DFT results

DFT (PBEsol) run on monoclinic ZrWMo2N4 (#10), uniaxial strain ∥ [010]: +3%, transverse dimensions constant finished: theoretical band gap = 0.00 eV
MS2 run on tetragonal Sr2PtSO6 (#87) finished: theoretical band gap = 1.75 eV
HSE06@PBE run on WMoSSe3 (Cm), +3.6% shear strain between [010] and [100] (remark: doubtful: the k-points may have missed a band edge, or a crossing of bands) finished: theoretical band gap = 1.22 eV
DFT (PBEsol) run on Ag2CuSn (P21/m), -0.75% biaxial strain in the (010) plane finished: theoretical band gap = 0.00 eV
DFT (r2SCAN) run on cubic Y3ScCu4 (#229), (001) in-plane biaxial strain of -3% finished: theoretical band gap = 0.00 eV
HSE06@PBE run on SnSi2O6 (C222), +3% biaxial strain in the (001) plane finished: theoretical band gap = 5.13 eV
PBE0@PBE run on orthorhombic Sn3HfF10 (#47), pressure: 6 GPa finished: theoretical band gap = 3.94 eV
DFT (r2SCAN) run on Ba2ZrSnO6 (P4/mmm) finished: theoretical band gap = 2.56 eV [experiment: BaZr0.5Sn0.5O3 (alloy, Pm-3m): band gap = 4.2 eV (UV-vis diffuse reflectance at room temperature)]
PBE+D3(BJ) run on tetragonal La3In4Ge (#140), (110) in-plane biaxial strain of +1.5% finished: theoretical band gap = 0.00 eV
DFT (PBEsol) run on rhombohedral HfSiC2 (#160) finished: theoretical band gap = 1.19 eV
DFT-LDA run on cubic VRuSi (#216) finished: theoretical band gap = 0.00 eV
DFT (PBE) run on hexagonal Au3Cd (#194) finished: theoretical band gap = 0.00 eV
GW (G0W0@PBE) run on layered hexagonal aluminum nitride, under uniaxial strain of -1.2% in the [0001] direction finished: theoretical band gap = 4.85 eV [experiment: unstrained AlN (2H, P63mc): band gap = 6.05 eV (direct)]
DFT-LDA run on NbSiC2 (P3m1) finished: theoretical band gap = 0.00 eV
HSE06@PBE run on monoclinic silicon dioxide (SiO2) (#5), (001) in-plane biaxial strain of -1.5% finished: theoretical band gap = 7.55 eV [experiment: unstrained SiO2 (phase not stated): band gap = 9.0 eV (300 K)]
rev-vdW-DF2 run on moschelite (mercury(I) iodide), pressure: 3 GPa finished: theoretical band gap = 0.59 eV [experiment: HgI (I4/mmm): band gap = 2.37 eV (at 300 K, by optical absorption, on a single crystal)]
HSE03 run on monoclinic ordered Ga0.5Al0.5N (#8) finished: theoretical band gap = 4.04 eV
DFT (PBEsol) run on orthorhombic Ga3PAs2 (#44) finished: theoretical band gap = 0.83 eV
HSE06@PBE run on SnSiO4 (P21), +1.8% shear strain between [100] and [010] finished: theoretical band gap = 4.20 eV
HSE06@PBE run on M'-lutetium tantalate (#13), (001) in-plane biaxial strain of +2% finished: theoretical band gap = 6.09 eV
DFT (r2SCAN) run on corundum-type gallia, (0001) in-plane biaxial strain of -1.5% finished: theoretical band gap = 3.65 eV [experiment: unstrained Ga2O3 (α, corundum, R-3c): band gap = 5.1 eV]
HSE06@PBE run on CdZn2HgSe2Te2 (Cmm2), +4.5% shear strain between [010] and [100] finished: theoretical band gap = 0.89 eV
HSE06@PBE run on Mg2Cd2SeTe3 (Cm), +1.6% uniaxial strain along [001], other dimensions held finished: theoretical band gap = 1.90 eV
optB86b-vdW run on fcc cobalt finished: theoretical band gap = 0.00 eV [experiment: band gap = 0 eV (A1, metallic, no gap)]